{"formula": "LaTaIr", "sg": "P4/nmm", "case": "193Ir Mössbauer spectrum", "xc": "r2SCAN meta-GGA", "isomer shift (IS) at the Ir site relative to Ir metal [mm/s]": 2.55}
{"formula": "CoSi4", "sg": "P3121", "xc": "r2SCAN meta-GGA", "average QTAIM atomic volume of Co [Å³]": 12.8, "average QTAIM atomic volume of Si [Å³]": 13.9}
{"formula": "Ni3Ga2Al", "sg": "P-3m1", "xc": "r2SCAN meta-GGA", "elastic constant C11 [GPa]": 298, "elastic constant C12 [GPa]": 132, "elastic constant C13 [GPa]": 103, "elastic constant C33 [GPa]": 327, "elastic constant C44 [GPa]": 52.8, "elastic constant C14 [GPa]": 41.9}
{"formula": "CaYRh2", "sg": "P4/mmm", "xc": "r2SCAN meta-GGA", "average QTAIM atomic volume of Ca [Å³]": 12.2, "average QTAIM atomic volume of Y [Å³]": 14.8, "average QTAIM atomic volume of Rh [Å³]": 25.7}
{"formula": "LiSrNiF6", "sg": "P-31c", "xc": "r²SCAN+U", "electron density-of-states effective mass [mₑ]": 18, "N_C (300 K) [cm^-3]": 1.9e+21, "energy offset of the next same-spin conduction band [eV]": 1.39, "m_h* [mₑ]": 16, "hole density-of-states effective mass [mₑ]": 17, "N_V (300 K) [cm^-3]": 1.8e+21}
{"formula": "α-AgF2", "xc": "GW (G0W0 from r²SCAN)", "calculated minimum direct band gap [eV]": 1.95, "spectral weight of the quasiparticle peak at the VBM": 0.63, "quasiparticle renormalization factor Z at the CBM": 0.61, "experimental value": "band gap = 2.2 eV (alpha-AgF2, ceramic, spectroscopic ellipsometry)"}
{"formula": "Ba4Pd2Zn3", "sg": "C2/m", "xc": "r2SCAN meta-GGA", "d_NN(Pd–Zn) [Å]": 2.62, "d_NN(Ba–Pd) [Å]": 3.13, "d_NN(Ba–Zn) [Å]": 3.34}
{"formula": "Mn2(CO3)3", "sg": "P1", "xc": "r²SCAN+U", "volume per atom [A^3/atom]": 13}
{"formula": "Y(SeO3)Cl", "sg": "Pnma", "xc": "r2SCAN meta-GGA", "d_NN(Se–O) [Å]": 1.67, "d_NN(Y–O) [Å]": 2.20, "d_NN(Y–Cl) [Å]": 2.73}
{"formula": "BaAuIn2Si", "sg": "I4mm", "xc": "r2SCAN meta-GGA", "CIELAB lightness": 80, "CIELAB a*": 0.00, "CIELAB b* (+ yellow, − blue)": 1, "CIELAB chroma C*": 1}
{"formula": "Cs3SmU2S6", "sg": "C2/m", "xc": "r²SCAN+rVV10", "d_NN(Sm–S) [Å]": 2.83, "d_NN(U–S) [Å]": 2.83, "d_NN(Cs–S) [Å]": 3.48}
{"formula": "SrCaPd2Zn2", "sg": "P-3m1", "xc": "r2SCAN meta-GGA", "unsigned quadrupole coupling constant (QCC) of Ca [MHz]": 0.480, "position of the highest-frequency peak in the calcium NQR spectrum [MHz]": 0.103, "electric field gradient (EFG) V_zz at palladium nuclei [×10²¹ V/m²]": 4.20, "Pd-site field-gradient asymmetry parameter": 0.00, "unsigned quadrupole coupling constant (QCC) of Pd [MHz]": 67.0, "position of the highest-frequency peak in the palladium NQR spectrum [MHz]": 20.1}